DFT results

Compound & Space group & Case & Functional & Remark & Result & expt. \\
\hline
tetragonal CePtSi (cerium platinum silicide) & #109 & under 1.5 GPa pressure & PBEsol & - & cell volume per atom 20 Å³ per atom & - \\
tetragonal Hf-Mo-Co compound Hf5MoCo4 & #123 & - & PET-OMat-S (machine-learned potential) & - & formation enthalpy -0.3 eV/atom & - \\
orthorhombic MgGa2SnN4 (magnesium gallium tin nitride) & #25 & uniaxial strain ε = -3.6% along [010] & LDA & - & theoretical smallest direct gap 0.636 eV & - \\
tetragonal SrHg4Ge3 (strontium mercury germanide) & #123 & - & PBEsol & - & elastic stiffness constant C33 76.96 GPa; elastic stiffness constant C44 15.85 GPa; ν (Hill average) 0.421 & - \\
monoclinic Ge6S2SeTe3 & #12 & - & HSE06 & - & theoretical smallest direct gap 0.493 eV & - \\
cubic CaNiO3 (calcium nickel oxide) & #221 & - & r2SCAN+rVV10 & doubtful & DOS near EF (about ±0.2 eV) 0.593 states/eV per atom; maximum local spin moment 0.571 Bohr magnetons & - \\
rhombohedral Rh-Co-Pt-Al compound Rh2CoPtAl4 & #166 & (0001) in-plane biaxial strain of +1% & PBEsol & - & length of lattice vector a 4.231 angstrom; cell length c 20.42 angstrom; volumetric mass density 8.933 g cm⁻³; mean distance to the closest neighbouring atom 2.498 angstrom; minimum first-shell distance around Al 2.457 angstrom; distance from Al to its farthest first-shell neighbor 3.091 angstrom & - \\
monoclinic Nb8Co4SnSb3 (niobium cobalt tin antimonide) & #8 & - & HSE06 & - & theoretical E_gap 0.0 eV & - \\
trigonal GaB2NSb2 & #156 & - & HSE06 & - & compression modulus 111 GPa & - \\
cubic MoReIrGe (molybdenum rhenium iridium germanide) & #216 & keeping the MoMnIrGe lattice & r2SCAN & - & elastic stiffness constant C44 42.47 GPa; ν (Hill average) 0.466 & - \\
orthorhombic HfSnS2Te2 & #74 & - & PBEsol & - & cell volume per atom 27 Å³ per atom & - \\
orthorhombic Nb2WMoSe8 (niobium tungsten molybdenum selenide) & #25 & uniaxial strain ε = +1.5% along [100] & r2SCAN+D3(BJ) & - & DOS near EF (about ±0.4 eV) 0.397 states/eV per atom; E_strained − E_unstrained 1.944 meV per atom; uniaxial stress (+ tensile, − compressive) 2.166 GPa & - \\
Cs2CrBr6 & Fm-3m & - & TPSS & - & DOS near EF (about ±0.2 eV) 1.571 states/eV per atom; degree of spin polarisation around EF 51.17 %; maximum local spin moment 2.656 Bohr magnetons & - \\
Sb4TeSe3Cl4 & P3m1 & on the lattice of Sb4TeSe3Br4 & TPSSh & - & theoretical smallest direct gap 1.775 eV & - \\
tetragonal Li3SbO4 & #139 & - & evGW@r2SCAN & - & theoretical E_gap 4.9 eV & - \\
Mn2Fe3Co2Pt & C2/m & - & PBEsol & - & length of lattice vector a 8.148 angstrom; length of lattice vector b 5.746 angstrom; cell length c 5.769 angstrom; volumetric mass density 10.25 g cm⁻³; mean distance to the closest neighbouring atom 2.492 angstrom; conventional-cell β 134.9 ° & - \\
monoclinic Cu2MgSiSSe3 & #8 & - & PBEsol & - & theoretical smallest direct gap 0.974 eV & - \\
tetragonal RhPdAs (rhodium palladium arsenide) & #129 & uniaxial strain ε = +0.8% along [100] & HSE06 & - & theoretical E_gap 0.0 eV & - \\
rhombohedral CaInCl3 (calcium indium chloride) & #160 & - & PET-OMAD-S (machine-learned potential) & - & formation enthalpy -1.8 eV/atom & - \\
orthorhombic SiSe2 & - & (001)-plane biaxial strain: +3%, cell clamped out of plane & MACE-MPA-0+D3(BJ) (machine-learned potential) & without LO-TO splitting & highest optical phonon frequency at Γ 454 1/cm & unstrained SiSe2 (bulk chain structure of edge-sharing tetrahedra, Ibam): highest zone-centre phonon 515 cm⁻¹ (Raman) \\
orthorhombic Sr2CuF6 (strontium copper fluoride) & #64 & uniaxial strain ε = -0.5% along [100] & PBEsol & - & maximum local spin moment 0.699 Bohr magnetons; E_strained − E_unstrained 0.199 meV per atom; uniaxial stress (+ tensile, − compressive) -0.473 GPa & - \\
rhombohedral UO2F2 & #166 & - & r2SCAN+D3(BJ) & - & length of lattice vector a 4.213 angstrom; cell length c 15.35 angstrom; volumetric mass density 6.503 g cm⁻³; mean distance to the closest neighbouring atom 2.021 angstrom & a = 4.206 Å (UO2F2 type), density 6.37 g/cm³ (calculated from X-ray cell, X-ray diffraction) \\
rhombohedral Cd2HgZn2Te5 (cadmium mercury zinc telluride) & #160 & - & MACE-MPA-0 (machine-learned potential) & - & formation enthalpy -0.4 eV/atom & - \\
trigonal VWS3Se & #156 & - & rVV10 & - & cell volume per atom 19 Å³ per atom & - \\